Computed values

DFT-LDA predicts that Cu₂SeBr₂ (Pmmm, #47) has a DOS within ~0.2 eV of EF of 0.869 states/eV per atom.
DFT (PBE) gives AgAu5Sn2 (Pm) a DOS within ~0.2 eV of EF of 0.283 states/eV per atom.
PBE+U gives Nd₂Ni₂O₅ (Pbam, #55) a volume of 12.5 Å³ per atom.
LAK gives rock-salt vanadium nitride a DOS within ~0.2 eV of EF of 0.839 states/eV per atom and a mean Fermi speed of 4.204 10⁵ m/s.
DFT (PBEsol) gives β-zinc pyrovanadate (C2/m, #12) (-2.4% uniaxial strain along [100]) a conduction-band effective mass of 1.37 m₀.
r2SCAN meta-GGA predicts that ordered Cd₀.₅Hg₀.₅Se (R3m, #160) (on the lattice of CdHgS2) has a calculated Eg^dir of 0.257 eV.
GW (G₀W₀@PBE) gives alpha-MgCl2 (R-3m) (+2.4% biaxial strain in the (0001) plane) a calculated Eg^dir of 7.789 eV. When unstrained MgCl2 (R-3m) is measured, the band gap is 7.5 eV (estimated from Cl K X-ray emission and absorption spectra).
PET-OMAD-S (machine-learned potential) predicts that niobium phosphide (NbP) (I4₁md, #109) (+1.6% biaxial strain in the (001) plane, other dimensions held) has an E_strained − E_unstrained of 10.64 meV/atom and a direction-averaged in-plane stress σip (positive for tension) of 6.622 GPa.
SevenNet-l3i5 (machine-learned potential) gives ordered Hf₀.₅Zr₀.₅ (P6̄m2, #187) a ΔEf of 0.00 eV/atom.
DFT (PBEsol) predicts that 2H-silicon carbide (-2% biaxial strain in the (11-20) plane) has a unit-cell parameter a of 3.041 angstrom, a lattice constant c of 4.956 angstrom, a ρ_calc of 3.308 g cm⁻³, a mean nearest-neighbor separation of 1.861 angstrom, a shortest bond length from Si to its first coordination sphere of 1.861 angstrom and a longest Si bond length in the first coordination shell of 1.874 angstrom. Measurements on unstrained SiC (2H wurtzite, P63mc) find a density of 3.2 g/cm³ (single crystal, X-ray density, X-ray diffraction). Measurements on unstrained SiC (2H, P63mc) find a = 3.081, c = 5.037 Å (300 K).
PBE+D3(BJ) gives In₂BSb₃ (Imm2, #44) (+2.4% uniaxial strain along [001]) a volume of 28.7 Å³ per atom.
rev-vdW-DF2 gives ZnPb₂WO₅ (P3m1, #156) a DOS within ~0.2 eV of EF of 0.474 states/eV per atom.
WC predicts that Cs₂PdI₆ (I4/mmm, #139) (+0.5% biaxial strain in the (001) plane) (remark: doubtful: the gap is so narrow that the bands may be crossed or inverted) has a calculated Eg^dir of 0.495 eV.
r2SCAN meta-GGA predicts that In₂NAs (P4̄m2, #115) has a DOS within ~0.2 eV of EF of 0.089 states/eV per atom, a shear modulus (VRH average) of 32.33 GPa, a VRH-averaged elastic modulus E of 86.18 GPa, an elastic stiffness constant C11 of 137.4 GPa, an elastic stiffness constant C12 of 54.21 GPa and an elastic stiffness constant C13 of 70.66 GPa.
r2SCAN meta-GGA predicts that WReO₆ (Cmmm, #65) (on the lattice of WMoO6) has a mean nearest-neighbor separation of 1.892 angstrom and a mean distance d_avg of the 6 nearest atoms from the Re site of 1.890 angstrom.
DFT (PBEsol) predicts that AsGa₂AlN₄ (P4̄2m, #111) has a ρ_calc of 5.108 g cm⁻³, a mean nearest-neighbor separation of 1.949 angstrom, a unit-cell parameter a of 4.604 angstrom, a lattice constant c of 4.560 angstrom and a mean distance d_avg of the 4 nearest atoms from the As site of 2.114 angstrom.